First-principles data

- TiAgCsO₃ (space group C2/c): HSE06 hybrid DFT volume 19.6 Å3/atom
- RhCr₃N (space group Pm3̄m): DFT (PBE) volume 11.3 Å3/atom
- CrSrF₄ (space group Cmc2₁): r2SCAN+rVV10 volume 14.5 Å3/atom [experimental value: CrSrF4 (I4/mcm): volume 14.64 Å³/atom (diffraction)]
- Mg₃Ca₂N₄ (space group P6₃/mmc): r2SCAN meta-GGA volume 12.7 Å3/atom
- CuSbF7 (space group Imma): DFT (PBE) volume 17.8 Å3/atom
- Al2(CN2)3 (space group R-3c): r2SCAN meta-GGA volume 10.6 Å3/atom
- Al₃Bi₂Na₂F₁₇ (space group P1̄), NM calculation: r2SCAN+rVV10 volume 12.2 Å3/atom
- SrSiN2 (space group I-42d): r2SCAN+rVV10 volume 13.0 Å3/atom [experimental value: SrSiN2 (P21/c): volume 13.81 Å³/atom (diffraction)]
- Cu₃IrH₆ (space group R3̄c): r2SCAN meta-GGA volume 8.0 Å3/atom
- La2Be3Si3N8 (space group P3): DFT (PBE) volume 12.1 Å3/atom
- CsAsF₄ (cesium tetrafluoroarsenite) (space group P2₁): r2SCAN meta-GGA volume 20.2 Å3/atom [experimental value: volume 21.10 Å³/atom (diffraction)]
- TaBiRa₂O₆ (space group C2): HSE06 hybrid DFT volume 16.5 Å3/atom
- NpOsGa (space group Imma): DFT (PBE) volume 17.8 Å3/atom
- orthorhombic perovskite potassium metaniobate: r2SCAN meta-GGA volume 13.0 Å3/atom [experimental value: volume 12.94 Å³/atom (diffraction)]
- MnThI6 (space group R-3): r2SCAN+U+rVV10 volume 39.9 Å3/atom
- Co₆HfYB₄ (space group P6/mmm), NM calculation: r2SCAN meta-GGA volume 10.3 Å3/atom
- LaBS₃ (space group Pna2₁): DFT (PBE) volume 21.4 Å3/atom
- In₂PtLu (space group Cmcm): r2SCAN meta-GGA volume 21.4 Å3/atom
- KBF₄ (potassium borofluoride) (space group I4₁/a): r2SCAN+rVV10 volume 13.0 Å3/atom [experimental value: KBF4 (Pnma): volume 13.90 Å³/atom (diffraction)]
- Cd₃AsSe₄I (space group P6₃mc): r2SCAN+D4 volume 29.0 Å3/atom
- Bi₃RhMn (space group Cmmm): r2SCAN+rVV10 volume 25.0 Å3/atom
- Li₂BeF₄ (dilithium tetrafluoroberyllate) (space group Pbam): r2SCAN0 volume 7.8 Å3/atom [experimental value: Li2BeF4 (R-3): volume 10.82 Å³/atom (diffraction)]
- Th3RuPt2Al3 (space group P-62m): r2SCAN meta-GGA volume 21.1 Å3/atom
- spinel Co₂ZnS₄: r2SCAN meta-GGA volume 15.7 Å3/atom
- SrGeP₂ (space group I4̄2d): r2SCAN+rVV10 volume 23.9 Å3/atom
- Sn₂Ga₄Mn₆Mg (space group P6/mmm): r2SCAN meta-GGA volume 16.6 Å3/atom
- GdLa₄S₄Cl (space group C2/m): r2SCAN meta-GGA volume 24.7 Å3/atom
- NiHoGe (space group Pnma): r2SCAN meta-GGA volume 17.3 Å3/atom
- Ti₃HfGe (space group I4/mmm): r2SCAN meta-GGA volume 17.7 Å3/atom
- Fe₂CuF₆ (space group P1̄): r2SCAN+U volume 11.8 Å3/atom
- CuMoO₄ (cupric molybdate) (space group P1̄): r2SCAN meta-GGA volume 16.1 Å3/atom
- MgMoO₄ (magnesium molybdate) (space group Cmcm): r2SCAN meta-GGA volume 13.1 Å3/atom [experimental value: MgMoO4 (C2/m): volume 13.23 Å³/atom (293 K, diffraction)]